r2SCAN+rVV10 run on wurtzite AlAs finished: volume per atom = 22.7 Å³ per atom [expt.: AlAs (F-43m): volume = 22.67 Å³/atom (diffraction)]
r2SCAN+rVV10 run on BiSc2SbO8 (space group P2) finished: calculated density = 6.31 g cm⁻³, decomposition energy (negative if stable) = 24 meV/atom, energy of cohesion = 5.46 eV/atom
r2SCAN run on Ag2Cd2InV3O12 (space group Cc), elements: metals finished: lowest antisite pair formation energy = 0.04 eV
r2SCAN+rVV10 run on Ba2HfS6 (space group P21), no spin finished: calculated density = 4.44 g cm⁻³, energy of cohesion = 4.99 eV/atom
r2SCAN run on kullerudite (NiSe2) finished: largest local moment = 1.18 μB, saturation magnetic polarisation J_s = 0.00 T, energy advantage of parallel spin alignment over the best alternative arrangement = -142 meV per magnetic atom
r2SCAN run on Nb3OsN (space group Im-3) finished: volume per atom = 14.8 Å³ per atom
r2SCAN+rVV10 run on Sr2La2O5 (space group R-3m) finished: computed band gap = 3.83 eV
r2SCAN+U run on Al3MoO6 (space group R3), neutral Mo vacancy finished: net moment change per monovacancy (ΔM_vac) = 4 μB
r2SCAN run on In4Nb7Mo5O24 (space group Cm) finished: ΔH_f = -2.09 eV/atom
r2SCAN run on Li12BiNb3O16 (space group R3m) finished: magnetic moment = 0.00 Bohr magnetons per atom
r2SCAN run on Ba12Al14O33 (space group P1) finished: ΔH_f = -3.21 eV/atom
r2SCAN+rVV10 run on LaPS (space group Pnma) finished: volume per atom = 23.1 Å³ per atom
r2SCAN run on CoFeN2 (space group I-42d) finished: calculated density = 5.77 g cm⁻³, decomposition energy (negative if stable) = 136 meV/atom, energy of cohesion = 4.72 eV/atom, DOS at E_F = 0.29 per eV per atom
r2SCAN run on Pt4Cu2ZnAl (space group Cmmm), (001) surface finished: work function φ = 4.70 eV
r2SCAN run on TlBiS2 (space group R-3m), (10-14) surface finished: specific surface energy = 0.25 J/m^2
r2SCAN run on NaAu3Hf2O6 (space group C2/m) finished: calculated density = 10.09 g cm⁻³, decomposition energy (negative if stable) = 81 meV/atom, energy of cohesion = 5.55 eV/atom
r2SCAN run on VMo6Se8 (space group P1) finished: largest local moment = 1.98 μB, saturation magnetic polarisation J_s = 0.00 T, absolute spin polarisation at the Fermi level = 0.00 %, energy advantage of parallel spin alignment over the best alternative arrangement = -5 meV per magnetic atom
r2SCANh run on Ag16InB15O32 (space group P1) finished: computed direct band gap = 2.27 eV, computed energy gap including spin-orbit interaction = 2.21 eV, calculated density = 4.71 g cm⁻³, decomposition energy (negative if stable) = 92 meV/atom
HSE06, as a correction to r2SCAN+rVV10 run on CdZnGe2N4(010) surface (space group Pc), against: water (remark: about 0.4 eV more on a face of like energy) finished: ionization energy I from DFT-HSE06 = 6.25 eV, E_vac − E_C (HSE06) = 3.36 eV
r2SCAN run on AlZr3Ti5WO20 (space group P-1) finished: modulus of rigidity = 86 GPa, elastic modulus = 223 GPa
r2SCAN run on Ca5YGe3(001) surface (space group Pnma) finished: work function φ = 2.79 eV
r2SCANh run on MgBe7Ge8N16 (space group P1) finished: volume per atom = 9.4 Å³ per atom
HSE06 run on LiBi3SiO7 (space group P63) finished: ΔH_f = -1.68 eV/atom
r2SCAN+rVV10 run on CsIn2GaTh3Te3 (space group C2/m) finished: modulus of rigidity = 20 GPa, elastic modulus = 52 GPa
r2SCAN run on ZrTa5C6 (space group C2/m) finished: volume per atom = 11.4 Å³ per atom
r2SCAN+rVV10 run on NaHg2InS4 (space group I-42m) finished: magnetic moment = 0.00 Bohr magnetons per atom
HSE06 run on NaInMo2O8 (space group I-4) finished: computed direct band gap = 3.42 eV, computed energy gap including spin-orbit interaction = 3.35 eV
r2SCAN run on La15AgO24 (space group I4/m) finished: calculated density = 6.29 g cm⁻³, decomposition energy (negative if stable) = 20 meV/atom, energy of cohesion = 6.70 eV/atom
r2SCAN+U run on NiTh(BO3)2 (space group R-3), neutral O vacancy finished: net moment change per monovacancy (ΔM_vac) = 0.00 μB
HSE06, as a correction to r2SCAN run on Sr2HfGeO6(001) surface (space group I4/m) (remark: from the mean of two faces 2.0 eV apart; about 1.9 eV more on a face of like energy) finished: E_vac − E_C (HSE06) = -0.58 eV, ionization energy I from DFT-HSE06 = 5.82 eV
BEEF-vdW, on RPBE's structures run on TaPd24Cu2Zn10Al11(11-20) surface (space group P-3m1), slab: large finished: E_ads(H) from BEEF-vdW = -0.35 eV, E_ads(N) from BEEF-vdW = -1.30 eV, BEEF-vdW adsorption energy difference (H minus N) = 0.95 eV
r2SCAN run on Ni8OSe15 (space group Cm) finished: volume per atom = 18.0 Å³ per atom